| Crystal | Space group | Case | Functional | Remark | Result | lab value |
|---|---|---|---|---|---|---|
| tetragonal SiCO₄ | P4/nbm, no. 125 | - | MACE-MPA-0 (machine-learned potential) | - | V/N 7.0 Å³ per atom | - |
| NiAs-type chromium antimonide | - | uniaxial strain ∥ [112̄0]: +2%, transverse dimensions constant | PBE+rVV10L | - | computed VBM–CBM gap 0.00 eV | unstrained CrSb (P63/mmc): band gap 0 eV (metallic, no gap) |
| trigonal Al₃P₂As | P3m1, no. 156 | uniaxial strain ∥ [0001]: +1%, transverse dimensions constant | GGA-PBEsol | - | computed VBM–CBM gap 1.44 eV | - |
| rhombohedral PtNiTe₂ | R3m, no. 160 | (0001)-plane biaxial strain: +0.8% | GGA-PBEsol | - | density of electronic states g(E) within roughly 0.2 eV on either side of the Fermi level 0.510 states/eV per atom; ⟨vF⟩ 6.867 10⁵ m/s; E_strain 1.316 meV/atom; average in-plane stress (tensile positive) 1.224 GPa | - |
| trigonal Ge₁₁C | P3m1, no. 156 | (0001)-plane biaxial strain: -0.8% | GGA-PBEsol | - | V/N 20.9 Å³ per atom | - |
| AsNbSe₄ | - | 2D form | r²SCAN | - | mean in-plane stiffness (2D Young's modulus) 45.37 N/m | - |
| rhombohedral Sb₂MnFeO₆ | R3, no. 146 | - | GGA-PBE | not the ground state | density of electronic states g(E) within roughly 0.2 eV on either side of the Fermi level 0.411 states/eV per atom; largest local spin magnetic moment μ_spin 3.502 μ_B | - |
| BaSrHf2O6 | P4/mmm | - | r²SCAN | - | me* 0.48 m_0 | - |
| hexagonal VRuSi | P6̄2m, no. 189 | - | PW91 | - | net magnetic moment μ 0.19 μ_B/atom | - |
| R8 silicon | - | under 5 GPa pressure | EDIP (force field) | - | V/N 17.6 Å³ per atom | Si (Fd-3m) at ambient pressure: volume 20.02 Å³/atom (diffraction) |
| rhombohedral TiZn | R3̄m, no. 166 | - | r²SCAN | - | density of electronic states g(E) within roughly 0.2 eV on either side of the Fermi level 0.644 states/eV per atom; ⟨vF⟩ 3.751 10⁵ m/s | - |
| trigonal sulfur | P3₁21, no. 152 | - | GGA-PBEsol | doubtful | stiffness matrix element C44 7.67 GPa; ν_VRH 0.257 | S (amorphous, glassy): Poisson's ratio 0.379 (273 K) |